DFT results

- Fe5O8 [C2/m], (100) surface, 14.3 Å film: r²SCAN magnetic moment 1.38 μB per atom
- Ca2Ir4ZnGa3 [P-4m2, tetragonal]: LDA (remark: doubtful: it includes the strain energy of another functional's geometry) enthalpy of formation -0.47 eV/atom
- 1T-PtS2 [P-3m1, trigonal]: GFN1-xTB (tight binding) mean atomic volume 16.1 Å³ per atom [expt.: volume = 18.26 Å³/atom (diffraction)]
- Li2CuSbS4 [Pc]: PBEsol crystal density 3.297 g/cm3, average nearest-neighbor distance ⟨dNN⟩ 2.315 Å, a-axis length 6.330 Å, length of lattice vector b 6.648 Å, length of lattice vector c 10.06 Å, interaxial angle β in the conventional cell 128.8 deg